Computed values

compound & space group & system & functional & average volume per atom [Å³/atom] & experiment \\
\hline
SnRuSr$_2$O$_6$ & P4/mmm, no. 123 & - & PBEsol & 12.7 & - \\
TaNbPb$_2$O$_6$ & P4/mmm, no. 123 & - & PBEsol & 13.2 & - \\
MoNbS4 & Pmmn & - & rVV10 & 19.3 & - \\
CaNi2GeSi & P4/nmm & - & MS1 & 15.6 & - \\
Lu2Se3 & R-3 & - & SevenNet-l3i5 (machine-learned potential) & 28.3 & - \\
Ga$_6$InP$_3$As$_4$ & R3m, no. 160 & +1% (0001) biaxial strain & r²SCAN & 22.8 & - \\
Sr2TeBr2 & R-3m & - & rev-vdW-DF2 & 36.8 & - \\
W$_5$Mo$_2$ & R$\bar{3}$m, no. 166 & - & HISS & 15.6 & - \\
Bi2Se3 & P31c & +2% biaxial strain in the (10-10) plane & GFN1-xTB (tight binding) & 25.6 & unstrained Bi2Se3 (R-3m): volume 28.38 Å³/atom (diffraction) \\
Sn$_6$Pd & P4/mmm, no. 123 & - & SOGGA & 24.3 & - \\
Al$_5$Cu$_2$Ag & Cm, no. 8 & - & PET-OMat-S (machine-learned potential) & 15.1 & - \\
V3Mo2Cr4 & P-3m1 & at 5 GPa & MACE-MPA-0 (machine-learned potential) & 12.9 & - \\